DFT (LDA) gives rubidium dichromate in C2/c (uniaxial strain ∥ [010]: +3%) a lattice parameter a of 12.88 Å, a b of 7.537 Å, a c-axis lattice parameter of 7.425 Å, a density ρ of 3.565 g/cm3, a mean NN distance of 1.834 Å and a shortest Rb–neighbor distance in the first coordination shell of 2.770 Å. Experimentally, Rb2Cr2O7 (C2/c) has a = 13.33, b = 7.55, c = 7.73 Å (X-ray diffraction, on the paper's own axes). Experimentally, unstrained Rb2Cr2O7 (triclinic, P-1) has a density of 3.125 g/cm³.
DFT-PBEsol predicts that ordered ZnSe0.5Te0.5 in P-4m2 has a lattice parameter a of 4.147 Å, a c-axis lattice parameter of 5.840 Å, a density ρ of 5.576 g/cm3, a mean NN distance of 2.507 Å and a min. NN distance for Zn of 2.476 Å.
DFT (r2SCAN) gives Cd4TeSeS2 in Cm a lattice parameter a of 15.96 Å, a b of 4.337 Å, a c-axis lattice parameter of 7.474 Å, a density ρ of 5.232 g/cm3, a mean NN distance of 2.604 Å and a lattice angle β of the conventional cell of 117.9 °.
DFT (r2SCAN) gives ordered Sn0.25Ge0.75 in P6_3mc (uniaxial strain ∥ [0001]: +3%) a lattice parameter a of 4.153 Å, a c-axis lattice parameter of 14.11 Å, a density ρ of 5.305 g/cm3, a mean NN distance of 2.530 Å, a shortest Ge–neighbor distance in the first coordination shell of 2.491 Å and a first-shell Ge bond distance (max.) of 2.723 Å.
DFT-PBEsol gives Ni5Pt3Ge3Si5 in Pm a lattice parameter a of 5.335 Å, a b of 3.478 Å, a c-axis lattice parameter of 11.67 Å, a density ρ of 9.489 g/cm3, a mean NN distance of 2.341 Å and a lattice angle β of the conventional cell of 90.12 °.
PBE+U gives FeAgK2F6 in I4/mmm a lattice parameter a of 6.169 Å and a c-axis lattice parameter of 8.709 Å.
DFT (r2SCAN) predicts that TaNb4N5 in C2/m (at 15 GPa) has a lattice parameter a of 10.27 Å, a b of 3.024 Å, a c-axis lattice parameter of 7.634 Å, a density ρ of 9.977 g/cm3, a mean NN distance of 2.137 Å and a shortest Nb–neighbor distance in the first coordination shell of 2.150 Å.
PBE+U gives PbPdGd in P6_3/mmc a lattice parameter a of 4.824 Å and a c-axis lattice parameter of 14.27 Å.
rev-vdW-DF2 predicts that W3MoSe8 in Pmm2 (+0.8% uniaxial strain along [100]) has a lattice parameter a of 3.329 Å, a b of 13.05 Å, a c-axis lattice parameter of 5.712 Å, a density ρ of 8.557 g/cm3, a mean NN distance of 2.542 Å and a shortest Mo–neighbor distance in the first coordination shell of 2.543 Å.
DFT (r2SCAN) predicts that Sr2CdSn3O9 in P4/mmm (at 4.5 GPa) has a lattice parameter a of 4.016 Å, a c-axis lattice parameter of 12.03 Å, a density ρ of 6.741 g/cm3, a mean NN distance of 2.168 Å and an average distance from the Cd site to its 12 nearest neighbors of 2.822 Å.
DFT-PBEsol predicts that TiCdH3F3 in Pmmm (uniaxial strain ∥ [010]: +2.4%) has a lattice parameter a of 3.635 Å, a b of 3.911 Å, a c-axis lattice parameter of 8.626 Å, a density ρ of 2.983 g/cm3, a mean NN distance of 1.853 Å and a shortest Cd–neighbor distance in the first coordination shell of 1.817 Å.
DFT-PBEsol gives NbCo2 in Fd-3m a lattice parameter a of 6.645 Å, a density ρ of 9.541 g/cm3 and a mean NN distance of 2.485 Å. Experimentally, it has a = 6.76 Å (C15).
DFT-PBEsol predicts that a free-standing 2D crystal of PtTiSTe3 has a lattice parameter a of 3.679 Å, a b of 6.183 Å, a mean NN distance of 2.531 Å, an out-of-plane distance between the outermost atoms of 3.441 Å, a shortest S–neighbor distance in the first coordination shell of 2.360 Å and a first-shell S bond distance (max.) of 2.479 Å.
PBE+D3(BJ) predicts that GeSSe in P3m1 has a lattice parameter a of 3.506 Å, a c-axis lattice parameter of 5.849 Å, a density ρ of 4.899 g/cm3 and a mean NN distance of 2.480 Å. In the lab, GeSSe (β) shows a density of 3.6 g/cm³ (after shock compression).
DFT-PBE predicts that In2AuSb2 in P-3m1 (at 0.5 GPa) (remark: doubtful: the cell's symmetry or starting geometry may have kept it from a lower structure) has a lattice parameter a of 3.398 Å and a c-axis lattice parameter of 25.50 Å.
DFT (r2SCAN) gives Zn2CdMgO4 in P3m1 a lattice parameter a of 3.314 Å, a c-axis lattice parameter of 21.72 Å, a density ρ of 5.329 g/cm3, a mean NN distance of 2.003 Å, a shortest Cd–neighbor distance in the first coordination shell of 2.149 Å and a first-shell Cd bond distance (max.) of 2.225 Å.